Calculated properties

## tetragonal Au3 Sb2 Sn1(100) surface (space group I4/mmm), 4.0 Å film
DFT (PBEsol) results
surface formation energy: 0.6 J/m^2

## rhombohedral Ba2 N1(10-11) surface (space group R-3m), 13.4 Å film
SOGGA results
N(E) within ~0.2 eV of EF: 0.626 states/eV per atom

## tetragonal Cd1 Hg1 Mg1 Pb1 Se4 (space group I-4)
DFT-LDA results
harmonic average of the effective mass of holes over crystal directions: 1.018 m_e

## Cs2SeCl6 (space group Fm-3m), (110) surface, 14.5 Å film
DFT (PBEsol) results
ionization energy: 6.8 eV

## InBi (space group P4/nmm), Mg substituting for In, 1 in 16
r2SCAN meta-GGA results
remark: doubtful: it includes the strain energy of another functional's geometry
energy of substitution: -0.3 eV

## PdCu3 (space group I4/mmm)
DFT (PBEsol) results
V/N: 12 Å3/atom
experiment: PdCu3 (P4/mmm): volume 12.50 Å³/atom (diffraction)

## rhombohedral Ba3 Ge1 O9 Si2 (space group R-3m)
r2SCAN meta-GGA results
C33: 391.6 GPa
C44: 68.86 GPa
ν_VRH: 0.240
longitudinal wave speed cL in a polycrystal: 6.468 km/s
S-wave velocity of the polycrystalline material: 3.784 km/s
Debye temperature (elastic): 542.9 K

## rhombohedral Au2 In1 Mg4(10-11) surface (space group R-3m), 11.9 Å film
rev-vdW-DF2 results
vacuum work function: 3.9 eV

## Ga8As5SeSb2 (space group P1), close pair
r2SCAN+D3(BJ)-ATM results
remark: doubtful: it includes the strain energy of another functional's geometry
pair association energy (negative favors association): 0.167 eV

## monoclinic C7 Si5 (space group Pm), Sn replacing Si (site 5 of 5), 1 in 20
DFT (PBEsol) results
energy of substitution: 3.3 eV

## BaPtAl2 (space group Cmcm), (001) surface, 14.6 Å film
rev-vdW-DF2 results
N(E) within ~0.2 eV of EF: 0.648 states/eV per atom

## hexagonal Bi1 P1 Sc2 (space group P6_3/mmc), As replacing Bi, 1 in 8
r2SCAN meta-GGA results
N(E) within ~0.4 eV of EF: 0.372 states/eV per atom

## monoclinic Nb1 Pd1(100) surface (space group C2/m), 13.6 Å film
r2SCAN meta-GGA results
N(E) within ~0.2 eV of EF: 0.893 states/eV per atom

## monoclinic ordered Hf0.5Zr0.5N(010) surface (space group C2/m), 4.7 Å film
DFT (PBEsol) results
N(E) within ~0.2 eV of EF: 0.650 states/eV per atom

## tetragonal Er1 Ir2 Si2 (space group I4/mmm), neutral Er vacancy defect, 25-atom cell
r2SCAN+SOC results
total spin magnetic moment of the cell: 11.1 Bohr magnetons
maximum atom-resolved spin moment: 2.667 Bohr magnetons
maximum absolute local orbital moment: 0.893 Bohr magnetons

## tetragonal F6 Li2 Sn1 (space group P4_2/mnm)
HSE06 hybrid DFT results
computed electronic band gap: 7.7 eV